1. HfMoN2 (P312, no. 149): optB88-vdW density of states within about 0.4 eV of the Fermi level 0.330 states/eV per atom
2. zinc-blende boron arsenide, +3% uniaxial strain along [001], other dimensions held: GFN1-xTB (tight binding) theoretical smallest direct gap 3.258 eV; vs measured: unstrained BAs (zinc blende, F-43m): smallest direct gap 4.12 eV (300 K, spectroscopic ellipsometry)
3. Rb2LiBi (Cmcm, no. 63), -1% biaxial strain in the (001) plane: DFT (PBEsol) energy relative to the unstrained cell 0.624 meV/atom, mean in-plane stress, positive in tension -0.253 GPa
4. Ca2LaTaO6 (R-3, no. 148), +1.6% biaxial strain in the (0001) plane: r2SCAN meta-GGA energy relative to the unstrained cell 6.910 meV/atom, mean in-plane stress, positive in tension 4.693 GPa
5. Al3P2As (P3m1, no. 156), +0.75% biaxial strain in the (0001) plane: DFT-LDA theoretical smallest direct gap 2.254 eV
6. Sr2CuZnN (P4/mmm, no. 123): vdW-DF3-opt2 volume 21 Å³/atom
7. ScIn2N3 (Cmc21, no. 36): HSE06 hybrid DFT theoretical smallest direct gap 1.902 eV
8. B5AlP4As2 (P3m1): PET-MAD-S 1.6 (machine-learned potential) bulk modulus 129 GPa
9. Li2CaI4 (C2/m, no. 12): DFT (PBEsol) formation energy -1.5 eV/atom
10. InAl4Sb5 (Imm2), -1.5% biaxial strain in the (001) plane: DFT (PBEsol) (remark: doubtful) mean electronic relative permittivity 12.65, long-wavelength refractive index (mean over directions) 3.557
11. B8 aluminum arsenide, +1.2% biaxial strain in the (0001) plane: r2SCAN-L volume 18 Å³/atom; vs measured: unstrained AlAs (F-43m): volume 22.67 Å³/atom (diffraction)
12. Sr2CuO4 (I4/mmm, no. 139): DFT-LDA volume 12 Å³/atom
13. BaMnGa2Ge (P4/mmm, no. 123): revTPSS density of states within about 0.2 eV of the Fermi level 0.414 states/eV per atom
14. IrZn6 (Fm-3m, no. 225): AM05 volume 15 Å³/atom
15. Cs2NiPdCoS4 (C2/m, no. 12): r2SCAN0 volume 26 Å³/atom
16. NiCoO2 (R-3m, no. 166), +3.6% biaxial strain in the (0001) plane, other dimensions held: DFT (PBEsol) lowest optical phonon at the zone centre (negative if imaginary) 187.1 cm⁻¹